crystal, space group, method, V/N [Å³/atom], observed
AuCu3-type In3Sc, -, r2SCAN, 22.7, volume 22.18 Å³/atom (diffraction)
CoV, I41/amd, r2SCAN, 11.7, -